DFT results

## Na2TlBC2 (P-6m2, hexagonal)
PET-MAD-S 1.6 (machine-learned potential) results
remark: without LO-TO splitting
highest optical phonon frequency at Γ: 784 cm-1

## In3P2Sb (P3m1, trigonal)
DFT-PBEsol results
remark: without LO-TO splitting
highest optical phonon frequency at Γ: 309 cm-1
lab value: In3P2Sb (alloy, F-43m): highest zone-centre phonon = 295 cm⁻¹ (film, room-temperature Raman scattering)

## Hg2Zn3S4Se (R3m, rhombohedral)
PET-OMAD-S (machine-learned potential) results
remark: without LO-TO splitting
highest optical phonon frequency at Γ: 331 cm-1

## 2H-WS2 (P63/mmc, hexagonal)
vdW-DF-C09 results
remark: without LO-TO splitting
highest optical phonon frequency at Γ: 436 cm-1
lab value: highest zone-centre phonon = 438.3 cm⁻¹ (powder, 300 K, infrared reflectance)

## Au2AgIn3Sn6 (Cm, monoclinic)
MACE-MPA-0 (machine-learned potential) results
remark: without LO-TO splitting
highest optical phonon frequency at Γ: 126 cm-1

## Si2CO6 (C2, monoclinic)
DFT-PBE results
remark: without LO-TO splitting
highest optical phonon frequency at Γ: 1150 cm-1

## 2H-CuAlO2 (P63/mmc), -1.5% uniaxial strain along [0001]
rigid-ion Morse (force field) results
remark: without LO-TO splitting
highest optical phonon frequency at Γ: 1042 cm-1
lab value: unstrained CuAlO2 (delafossite, R-3m): highest zone-centre phonon = 767 cm⁻¹ (powder, Raman spectroscopy)

## Sc2InN3 (I4/mmm, tetragonal)
DFT-PBE results
remark: without LO-TO splitting
highest optical phonon frequency at Γ: 559 cm-1

## In3GaSe2S2 (P3m1, trigonal), -2% isotropic strain within the (0001) plane
PET-OMat-S+D3(BJ) (machine-learned potential) results
remark: without LO-TO splitting
highest optical phonon frequency at Γ: 292 cm-1

## Ca2ZnAs2 (I4/mmm, tetragonal)
DFT-PBEsol results
remark: without LO-TO splitting
highest optical phonon frequency at Γ: 330 cm-1

## Si
DFT-PBEsol results
remark: without LO-TO splitting
highest optical phonon frequency at Γ: 509 cm-1
lab value: highest zone-centre phonon = 520 cm⁻¹ (diamond cubic, single crystal, micro-Raman)

## InBAsSb (R3m, rhombohedral)
MACE-MPA-0 (machine-learned potential) results
remark: without LO-TO splitting
highest optical phonon frequency at Γ: 466 cm-1

## H4MgZnO4 (C2/m), on the lattice of H4MgCdO4
PBE+D3(BJ) results
remark: without LO-TO splitting
highest optical phonon frequency at Γ: 3710 cm-1

## hcp Re, (0001) in-plane biaxial strain of +1.5%, no out-of-plane cell relaxation
DFT-PBEsol results
remark: without LO-TO splitting
highest optical phonon frequency at Γ: 110 cm-1

## InBr, nanosheet
DFT-PBE results
remark: without LO-TO splitting
highest optical phonon frequency at Γ: 128 cm-1

## cubic WO3, +2% isotropic strain within the (110) plane
DFT-PBE results
remark: without LO-TO splitting
highest optical phonon frequency at Γ: 566 cm-1

## TaSi2C3 (I-4m2)
PET-OMat-S (machine-learned potential) results
remark: without LO-TO splitting
highest optical phonon frequency at Γ: 780 cm-1

## wurtzite LiF
PBE+D3 results
remark: without LO-TO splitting
highest optical phonon frequency at Γ: 545 cm-1
lab value: LiF (Fm-3m): highest zone-centre phonon = 305.2 cm⁻¹

## NiFe (Pm-3m, cubic)
MEAM (force field) results
remark: without LO-TO splitting
highest optical phonon frequency at Γ: 253 cm-1

## beta-Si3N4
DFT-PBEsol results
remark: without LO-TO splitting
highest optical phonon frequency at Γ: 1043 cm-1
lab value: highest zone-centre phonon = 1045 cm⁻¹ (beta, ceramic, 300 K, micro-Raman)

## RbPbBr3 (Pm-3m, cubic), cell parameters taken from RbCdBr3
PBE+D3(BJ) results
remark: without LO-TO splitting
highest optical phonon frequency at Γ: 198 cm-1

## Cs2PbSnCl6 (P4/mmm, tetragonal)
PET-OMAD-S (machine-learned potential) results
remark: without LO-TO splitting
highest optical phonon frequency at Γ: 244 cm-1

## Hf2SnSiO8 (I-4m2, tetragonal)
MACE-MPA-0+D3(BJ) (machine-learned potential) results
remark: without LO-TO splitting
highest optical phonon frequency at Γ: 934 cm-1

## Sr2HfTaO6 (I4/m)
SevenNet-0 (machine-learned potential) results
remark: without LO-TO splitting
highest optical phonon frequency at Γ: 670 cm-1

## CdHgSSe (P3m1, trigonal), (0001) in-plane biaxial strain of +2%, no out-of-plane cell relaxation
Stillinger-Weber (force field) results
remark: without LO-TO splitting
highest optical phonon frequency at Γ: 345 cm-1

## Al2O3 (R3m, rhombohedral), -1.2% [0001] uniaxial strain
PET-MAD-S 1.6+D3(BJ) (machine-learned potential) results
remark: without LO-TO splitting
highest optical phonon frequency at Γ: 867 cm-1
lab value: unstrained Al2O3 (corundum, R-3c): highest zone-centre phonon = 751 cm⁻¹ (ceramic, Raman backscattering)

## HgZn3S4 (P-4m2), +1.2% biaxial strain in the (001) plane
Stillinger-Weber (force field) results
remark: without LO-TO splitting
highest optical phonon frequency at Γ: 453 cm-1

## rock-salt RbBr (Fm-3m, cubic), (110) in-plane biaxial strain of +3%, no out-of-plane cell relaxation
DFT-PBEsol results
remark: without LO-TO splitting
highest optical phonon frequency at Γ: 80 cm-1
lab value: RbBr (Fm-3m): highest zone-centre phonon = 88 cm⁻¹ (film, far-infrared transmission)

## LiNaO2 (P4/mmm, tetragonal)
SevenNet-0 (machine-learned potential) results
remark: without LO-TO splitting
highest optical phonon frequency at Γ: 345 cm-1

## Cd2HgSeTe2 (I-4m2, tetragonal)
PBEsol+D3 results
remark: without LO-TO splitting
highest optical phonon frequency at Γ: 188 cm-1

## CSiO4 (F-43m, cubic)
SevenNet-l3i5 (machine-learned potential) results
remark: without LO-TO splitting
highest optical phonon frequency at Γ: 1294 cm-1

## RhAl2 (Fm-3m, cubic)
DFT (LDA) results
remark: without LO-TO splitting
highest optical phonon frequency at Γ: 315 cm-1